{"compound": "KBiRu₂O₆", "space_group": "Imm2, no. 44", "method": "PBEsol", "remark": "doubtful", "atomic volume [Å3/atom]": 11.9}
{"compound": "W", "space_group": "Fm-3m", "experiment": "W (Im-3m): volume 15.85 Å³/atom (298 K, diffraction)", "method": "TPSS", "atomic volume [Å3/atom]": 16.3}
{"compound": "In₄Al₂N₃Sb₃", "space_group": "Cm, no. 8", "method": "r2SCAN", "atomic volume [Å3/atom]": 22.6}
{"compound": "CaLa2TiO6", "space_group": "P21/c", "method": "MACE-MPA-0 (machine-learned potential)", "atomic volume [Å3/atom]": 13.8}
{"compound": "Nb₂TiMoO₈", "space_group": "Cm, no. 8", "method": "PBEsol", "remark": "not the ground state", "atomic volume [Å3/atom]": 12.6}
{"compound": "Ti₂V₂Si₃Ge", "space_group": "Pm, no. 6", "method": "MACE-MPA-0 (machine-learned potential)", "atomic volume [Å3/atom]": 14.2}
{"compound": "Zn₃SiO₅", "space_group": "P4/nmm, no. 129", "system": "+1% (001) biaxial strain", "method": "rigid-ion Morse (force field)", "atomic volume [Å3/atom]": 10.4}
{"compound": "ScCu₃Ga₂O₆", "space_group": "C2/m, no. 12", "method": "r2SCAN", "atomic volume [Å3/atom]": 11.5}